Calculated properties

PdPt2Ni (space group Pmmm, orthorhombic) by EAM (force field) -> B0 248 GPa
corundum V2O3, (0001) in-plane biaxial strain of +1.5% by PBEsol+U -> net magnetization 0.80 μ_B/atom
NbV2MoSe6 (space group R3, rhombohedral) by SCAN (remark: doubtful) -> net magnetization 0.30 μ_B/atom
Li2PdIn (space group F-43m), -1% uniaxial strain along [111] by GGA-PBEsol (remark: doubtful: it includes the strain energy of another functional's geometry) -> E_strained − E_unstrained -0.981 meV atom⁻¹
Na2Zn (space group I4/mcm) by GGA-PBEsol -> mean density of states in a window of roughly ±0.2 eV centred on EF 0.420 states/eV per atom
Hg5ZnS5Se (space group P2, monoclinic) by Stillinger-Weber (force field) -> minimum optical phonon frequency ω_min at the Γ point (imaginary modes negative) 58.67 1/cm
La2MnFeO6 (space group R-3, rhombohedral), uniaxial ε_[0001] = +2%, ε⊥ = 0 by GGA-PBEsol (remark: not the ground state) -> mean nearest-neighbour distance 2.038 Å, smallest first-neighbour distance of oxygen 1.940 Å, longest O bond length in the first coordination shell 2.032 Å
ScAl2N3 (space group P3m1), +2% biaxial strain in the (0001) plane by PBE0 -> calculated minimum direct band gap 4.993 eV
SnGeS2 (space group Cmc21) by rev-vdW-DF2 -> volume 23.2 Å³/atom
hexagonal GaS by DFT-LDA -> calculated minimum direct band gap 1.744 eV; vs experimental value: smallest direct gap 2.92 eV (modulated reflectance at room temperature)
TaW2MoS8 (space group P-6m2, hexagonal) by rVV10 -> mean density of states in a window of roughly ±0.4 eV centred on EF 0.175 states/eV per atom
GeSi2N4 (space group P21/m, monoclinic), (001) in-plane biaxial strain of +2% by GFN1-xTB (tight binding) -> me* 1.15 mₑ
GeTiCSn (space group R3m, rhombohedral) by GGA-PBEsol -> mean density of states in a window of roughly ±0.2 eV centred on EF 0.614 states/eV per atom, mean Fermi speed 4.639 10⁵ m/s
ScCu2 (space group I4/mmm) by GGA-PBE -> a 3.299 Å, unit-cell parameter c 8.342 Å, calculated density 6.294 g/cm^3, mean nearest-neighbour distance 2.686 Å
stannite Cu2ZnGeS4 by PET-OMAD-S (machine-learned potential) -> volume 18.2 Å³/atom
Hf3ZrTi2N6 (space group P-1), -0.8% biaxial strain in the (001) plane by r2SCAN meta-GGA -> mean density of states in a window of roughly ±0.4 eV centred on EF 0.356 states/eV per atom, E_strained − E_unstrained 2.232 meV atom⁻¹, average in-plane normal stress (+ tensile, − compressive) -4.105 GPa